formula & symmetry & case & method & remark & result & experiment \\
\hline
AlTl$_{2}$KF$_{6}$ & #225 & - & HSE06 & - & calculated least direct gap 5.86 eV & - \\
CsTiOF3 & P31m & - & r2SCAN+rVV10 & - & calculated least direct gap 4.26 eV & - \\
YCa$_{4}$O$_{4}$N & #139 & - & HSE06 & - & calculated least direct gap 2.01 eV & - \\
Cs3NiH4F & P4/mmm & - & HSE06 & - & calculated least direct gap 2.17 eV & - \\
NaGe$_{3}$P$_{3}$ & #26 & - & r2SCAN & - & calculated least direct gap 1.70 eV & - \\
K2TaSbO6 & Imma & - & HSE06 & - & calculated least direct gap 5.06 eV; calculated band gap with spin-orbit coupling 4.62 eV & - \\
LuNd$_{3}$N$_{4}$ & #123 & - & HSE06 & 4f levels left out & calculated least direct gap 0.56 eV & - \\
LaBN$_{2}$ & #174 & - & HSE06 & - & calculated least direct gap 1.98 eV & - \\
TlRb$_{2}$I$_{3}$ & #164 & - & HSE06 & - & calculated least direct gap 4.03 eV & - \\
ReO3-type calcium hexafluorozirconate & - & - & HSE06 & - & calculated least direct gap 9.28 eV & - \\
monoclinic KClO3 & P21/m & - & HSE06 & - & calculated least direct gap 7.14 eV & band gap = 8.0 eV (reflection and photoemission yield spectra) \\
Ge$_{6}$Si & #148 & - & HSE06 & - & calculated least direct gap 1.35 eV & - \\
SrLiH$_{2}$Br & #129 & - & r2SCAN & - & calculated least direct gap 1.20 eV & - \\
WIn$_{6}$O$_{12}$ & #148 & - & HSE06 & - & calculated least direct gap 3.72 eV & - \\
ordered K$_{0.5}$Na$_{0.5}$NO$_{2}$ & #70 & - & HSE06 & - & calculated least direct gap 4.51 eV & - \\
antimony sulfochloride & #62 & - & HSE06+D3 & - & calculated least direct gap 2.45 eV; density 4.38 g/cm³; energy above competing phases -9 meV/atom & - \\
Sn$_{2}$BrF$_{3}$ & #198 & - & HSE06 & - & calculated least direct gap 4.10 eV & - \\
BiYBr$_{6}$ & #146 & - & HSE06 & - & calculated least direct gap 4.59 eV & - \\
Th$_{2}$CuN$_{3}$ & #71 & - & r2SCAN+rVV10 & - & calculated least direct gap 0.58 eV & - \\
InPb$_{2}$SbO$_{6}$ & #146 & - & HSE06 & - & calculated least direct gap 3.73 eV; density 9.00 g/cm³; energy above competing phases 72 meV/atom & - \\
CsBO$_{4}$H$_{4}$ & #85 & spin-unpolarized & r2SCAN & - & calculated least direct gap 6.17 eV & - \\
alpha-magnesium hydride & - & - & HSE06 & - & calculated least direct gap 5.80 eV & - \\
aluminum tantalate & #12 & - & HSE06 & - & calculated least direct gap 6.11 eV & - \\
ThNa$_{2}$P$_{2}$ & #164 & - & HSE06 & - & calculated least direct gap 2.25 eV & - \\